HSE06 hybrid DFT predicts that tetragonal Rb2NaMnF6 in I4/mmm, #139 has a calculated direct gap E_g^dir of 3.62 eV and a calculated fundamental gap including spin–orbit effects of 3.56 eV.
r2SCAN meta-GGA gives trigonal KInW2O8 in P-3m1, #164 a volume of 17.8 Å^3/atom. In the lab, KInW2O8 (P-3c1) shows a volume of 17.56 Å³/atom (diffraction).
r2SCAN+U gives Na5Cu3HAs4O16 in P-1 a rigidity modulus of 32 GPa and a Young's modulus of 84 GPa.
r2SCAN+rVV10 with independent particles and HSE06's gap, at long wavelengths gives cubic Mn2In2O7 in Fd-3m, #227 an IPA birefringence Δn(0) in the static limit of 0.000 and an independent-particle refractive index in the long-wavelength limit of 2.45.
r2SCAN meta-GGA gives tetragonal KNaGdNbO5 in P4/nmm, #129 (remark: the magnetic order is undecided) a magnetization M of 0.78 μB/atom.
r2SCAN+rVV10 gives rhombohedral Tl2BaTe2 in R-3m, #166 a lattice thermal conductivity κ_a at 300 K from r2SCAN BTE calculations of 1.21 W/m-K, a lattice thermal conductivity along the b axis at 300 K (BTE, r2SCAN) of 1.21 W/m-K, a lattice contribution to the c-axis thermal conductivity at 300 K from Boltzmann transport theory at the r2SCAN level of 1.04 W/m-K, a phonon mean free path at which the normalized cumulative κ_L reaches 0.5 (BTE with r2SCAN, T = 300 K) of 9.0 nm, an isotopically pure average lattice thermal conductivity at 300 K (r2SCAN, BTE) of 1.16 W/m-K and a proportion of heat-carrying phonon scattering due to four-phonon interactions in an r2SCAN BTE calculation at 300 K of 13.0 %.
r2SCAN meta-GGA predicts that monoclinic BaSr2Au2 in P21/m, #11 has a bulk modulus B of 28 GPa.
r2SCAN meta-GGA gives cubic Cu3VSe4 in P-43m, #215 a high-frequency dielectric constant ε_∞ (r2SCAN) of 8.00.
Boltzmann equation in r2SCAN predicts that AgTa3O8 in Ibam has a proportion of κ_L due to wave-like phonon tunnelling at 300 K (Boltzmann equation, r2SCAN) of 25.17 %, a r2SCAN anisotropy ratio (max/min) of the lattice thermal conductivity κ_L at 300 K of 1.39, a r2SCAN phonon thermal conductivity κ_ph in the direction of poorest heat conduction at 300 K of 2.63 W/m-K, a mean relative phonon linewidth at 300 K (r2SCAN) of 3.3 % and a r2SCAN BTE lattice thermal conductivity at 300 K, averaged over x, y and z of 3.04 W/m-K.
r2SCAN+rVV10 predicts that Rb2CuBr5 in I4mm has a rigidity modulus of 5 GPa and a Young's modulus of 15 GPa.
HSE06, with r2SCAN's spin-orbit correction gives YAl3Cl12 in P3112 a calculated bandgap of the photodiode absorber of 5.55 eV.
r2SCAN, for the best-conducting or the mean polarisation predicts that La2N in R-3m (remark: above a zero of ε1 at 2.61 eV that is too damped to count) has a lowest plasmon energy ħω_p (highest-conductivity or averaged polarization) of 11.17 eV.